Simulation summary

As₃Ga₄In₃Sb₄ (Cm, no. 8)
functional: PBE
lattice constant a: 7.599 Å
lattice constant b: 4.387 Å
lattice constant c: 25.24 Å

HfPdSi (Pnma)
functional: PBEsol
lattice constant a: 6.541 Å
lattice constant b: 3.850 Å
lattice constant c: 7.538 Å
experiment: a = 6.57, b = 3.874, c = 7.565 Å (diffraction, on the paper's own axes)

A15 SnZr₃, antimony incorporated on the tin sublattice (Sb(Sn)), 1 of 8 replaced
functional: r2SCAN
lattice constant a: 5.633 Å
mean distance from the doped site to its 12 nearest neighbours: 3.131 Å
change in volume per atom: -0.108 %

MoW (Imma, no. 74)
functional: r2SCAN
lattice constant a: 3.157 Å
lattice constant b: 4.469 Å
lattice constant c: 8.941 Å